Calculated properties

LDA (VWN) gives cubic Sc2PdAu (space group Fm-3m) a calculated band gap Eg of 0.0 eV.
r2SCAN+D3(BJ) gives trigonal ZrSSe (space group P3m1) a unit-cell edge length a of 3.727 Å, a cell length c of 6.010 Å, a theoretical density of 4.645 g/cm³, a mean NN distance of 2.604 Å, a distance from zirconium to the closest atom in its first coordination shell of 2.560 Å and a largest Zr–ligand distance in the first coordination shell of 2.692 Å.
MACE-MPA-0 (machine-learned potential) gives CrCuSe4 (space group P2/m) a K0 of 37 GPa.
rVV10 gives monoclinic ordered GaSi0.75Ge0.25Te (space group Cm) (remark: doubtful: the gap is so narrow that the bands may be inverted) an electron effective mass of 0.15 m_e.
HSE06 gives hexagonal LaAu5 (space group P6/mmm) a calculated band gap Eg of 0.0 eV.
TASK predicts that monoclinic ZnIn2S2Se2 (space group C2) has an electron effective mass of 0.25 m_e.
PET-OMAD-S (machine-learned potential) gives tetragonal HfWGeSi3 (space group P4mm) (remark: without LO-TO splitting) a highest Γ-point phonon frequency of 347 cm-1.
PBEsol gives rhombohedral ordered Ge0.25Si0.75 (space group R-3) (+0.5% uniaxial strain along [0001]) a volume per atom of 19 Å3/atom.
vdW-DF2 gives tetragonal Ta4AlGe (space group I422) an E_f of -0.1 eV/atom.
PBEsol gives rhombohedral Hf2In2N (space group R-3m) a K0 of 120 GPa.
PBEsol gives trigonal CrGa2O4 (space group P-3m1) a density of electronic states g(E) within roughly 0.2 eV on either side of the Fermi level of 0.321 states/eV per atom, a spin polarization near the Fermi level of 74.20 % and a max. atomic spin moment ms of 3.518 μ_B.
r2SCAN gives BeHg4Te5 (space group I-4) an E_f of -0.2 eV/atom.
LDA gives trigonal Pd2In3 (space group P-3m1) an E_f of -0.5 eV/atom. As measured, it has a formation enthalpy of -285 kJ/mol, or -0.5908 eV/atom (300 K, high-temperature direct drop calorimetry).
r2SCAN gives tetragonal TiNbSi (space group I4mm) an ab-plane electron-phonon resistivity at 300 K of 53.57 μΩ·cm, a phonon-limited electrical resistivity ρc at 300 K of 34.15 μΩ·cm, an EPC constant λ of 0.556 and a conduction-electron mean free path at 300 K of 3.014 nm.
rVV10 predicts that triclinic AuTeH (space group P-1) has a Debye temperature (elastic) of 116.9 K.
MACE-MPA-0 (machine-learned potential) predicts that tetragonal Ti3In2Al (space group P4/mmm) (remark: without LO-TO splitting) has a highest Γ-point phonon frequency of 293 cm-1.
HSE06+BSE predicts that rhombohedral Sr2TeBr2 (space group R-3m) (+2.25% uniaxial strain along [0001], other dimensions held) has a binding energy Eb of the lowest-energy direct exciton of 0.456 eV, a lowest bright exciton energy of 3.474 eV and a real part of the complex refractive index at 589 nm with excitonic effects of 2.193.
HSE06 gives A15 Zr3Au (remark: doubtful: it includes the strain energy of another functional's geometry) an E_f of -0.3 eV/atom.
PBEsol predicts that In5P3As2 (space group C2) has a transverse elastic wave velocity in the polycrystal of 2.416 km/s and a Debye temperature (elastic) of 269.4 K.
r2SCAN+rVV10 gives monoclinic AlBN2 (space group Pc) (+0.5% uniaxial strain along [001]) a unit-cell edge length a of 3.116 Å, a unit cell dimension b of 5.567 Å, a cell length c of 4.773 Å, a theoretical density of 3.052 g/cm³, a mean NN distance of 1.568 Å and a distance from aluminum to the closest atom in its first coordination shell of 1.835 Å.
PBEsol gives tetragonal ordered In0.25Al0.75Sb (space group I-42m) (+2% biaxial strain in the (100) plane) (remark: doubtful) a low-frequency dielectric constant of 15.
r2SCAN predicts that V5Sn (space group Cmmm) (remark: without LO-TO splitting) has a highest Γ-point phonon frequency of 336 cm-1.
PET-OMAD-S+D3(BJ) (machine-learned potential) gives ZrPt3S3Se5 (space group Pm) (remark: doubtful: it relaxed to a cell whose proportions differ from the given one's by over 8%) a lowest ω_opt(Γ) (< 0 if imaginary) of 35.66 cm-1.
HSE06 gives rhombohedral ordered Cd0.75Zn0.25S0.25Te0.75 (space group R3m) an E_f of -0.6 eV/atom.
PBEsol gives tetragonal MgV2Ga4 (space group I4/mmm) an E_f of -0.2 eV/atom.
PBEsol gives SrCaF4 (space group I41/amd) a lowest ω_opt(Γ) (< 0 if imaginary) of 112.8 cm-1, an average ε∞ of 2.309, a directionally averaged long-wavelength refractive index of 1.520 and a birefringence (ne − no) of -0.001.
HSE06 gives rhombohedral HfCu3SeS3 (space group R3m) an E_f of -0.7 eV/atom.
HSE06 predicts that tetragonal TlPd5As (space group P4/mmm) (remark: without LO-TO splitting) has a highest Γ-point phonon frequency of 231 cm-1.
MACE-MPA-0 (machine-learned potential) predicts that BiNbO4 (space group C2/c) (-2% biaxial strain in the (001) plane) has a lowest ω_opt(Γ) (< 0 if imaginary) of 77.70 cm-1.
PBEsol predicts that hexagonal RbLuO2 (space group P63/mmc) has a K0 of 92 GPa.
r2SCAN gives tetragonal hafnium(IV) oxide (-3% biaxial strain in the (110) plane) a unit-cell edge length a of 3.530 Å, a cell length c of 5.018 Å, a theoretical density of 11.19 g/cm³, a mean NN distance of 2.050 Å, a distance from hafnium to the closest atom in its first coordination shell of 2.050 Å and a largest Hf–ligand distance in the first coordination shell of 2.294 Å. In experiments on unstrained HfO2 (phase not stated), the density is 10.108 g/cm³ (X-ray diffraction).
PET-MAD-S 1.6 (machine-learned potential) gives monoclinic ordered In0.25Al0.5Ga0.25As0.25Sb0.75 (space group Pm) a lowest ω_opt(Γ) (< 0 if imaginary) of 37.26 cm-1.